Simulation summary

Compound & Space group & Case & Method & Average volume per atom [Å^3/atom] & measured \\
\hline
ordered InTa₀.₅Nb₀.₅O₄ & P2, #3 & -0.75% biaxial strain parallel to (010) & r2SCAN & 12.0 & - \\
Nb₃Ru intermetallic & Fm3̄m, #225 & - & mBEEF & 16.3 & - \\
TaMoCSe2 & P3m1 & - & rVV10 & 17.3 & - \\
Ba₂PdH₄ (barium palladium hydride) & I4/mmm, #139 & - & LDA & 16.3 & - \\
RuRh₃Al₄ intermetallic & P4/mmm, #123 & - & AM05 & 13.1 & - \\
BaCu3O4 & Cmmm & - & N12 & 14.8 & volume = 14.80 Å³/atom (diffraction) \\
RbY2TlSe4 & P-6m2 & - & PET-MAD-S 1.6 (machine-learned potential) & 30.0 & - \\
Cs₂Li₄Br₅Cl & I4̄2m, #121 & pressurized to 1.5 GPa & r2SCAN & 27.3 & - \\